AgBiO2 (P21/m) by DFT-HSE06 => calculated least direct gap 2.86 eV, calculated band gap with spin-orbit coupling 2.15 eV, calculated least direct gap with spin-orbit coupling 2.78 eV
Cr₂MoSi₆ (C222) by DFT-HSE06 => calculated least direct gap 1.34 eV, calculated band gap with spin-orbit coupling 1.10 eV
OsAc₂O₆ (P2₁/c) by DFT-r2SCAN => calculated least direct gap 0.41 eV, calculated band gap with spin-orbit coupling 0.32 eV
WZn₃N₄ (I-42m) by GW (G0W0 from r2SCAN) => calculated least direct gap 3.56 eV, quasiparticle weight at valence top 0.77, quasiparticle weight at conduction bottom 0.79, calculated band gap with spin-orbit coupling 3.39 eV, calculated least direct gap with spin-orbit coupling 3.49 eV [lab value: WZn3N4 (Pmn21): band gap 4.0 eV (powder, diffuse reflectance)]
SnZn₂Se₄ (I-42m) by DFT-HSE06 => calculated least direct gap 1.95 eV, calculated band gap with spin-orbit coupling 1.83 eV, calculated least direct gap with spin-orbit coupling 1.83 eV
Sr2AgO2Cl (R-3m) by DFT-HSE06 => calculated least direct gap 4.41 eV, calculated band gap with spin-orbit coupling 4.17 eV
C7H15B10N (P-1) by r2SCAN+rVV10 => calculated least direct gap 4.18 eV
LaCuPuS4 (P-1) by DFT-HSE06 => calculated least direct gap 1.60 eV
FeLi₆H₈ (Fm-3m) by DFT-HSE06 => calculated least direct gap 3.11 eV, calculated band gap with spin-orbit coupling 3.11 eV
GaLa₅Te₈ (I-4) by DFT-HSE06 => calculated least direct gap 1.77 eV, calculated band gap with spin-orbit coupling 1.38 eV, calculated least direct gap with spin-orbit coupling 1.49 eV
antifluorite N₂H₈ReBr₆ by DFT-HSE06 => calculated least direct gap 2.73 eV
Ba₂SiTe₂Se₂ (P2₁/m) by DFT-HSE06 => calculated least direct gap 2.33 eV, calculated band gap with spin-orbit coupling 2.16 eV, calculated least direct gap with spin-orbit coupling 2.18 eV
Han purple (CuBaSi₂O₆) (I4/mmm) by DFT-HSE06 => calculated least direct gap 4.34 eV
Li8As2Se (Immm) by DFT-r2SCAN => calculated least direct gap 1.66 eV
MoCrAcO₆ (P312) by DFT-HSE06 => calculated least direct gap 2.86 eV, calculated band gap with spin-orbit coupling 2.53 eV
beta-FeBiO₃ (Pnma) by DFT-HSE06 => calculated least direct gap 2.99 eV, calculated band gap with spin-orbit coupling 2.78 eV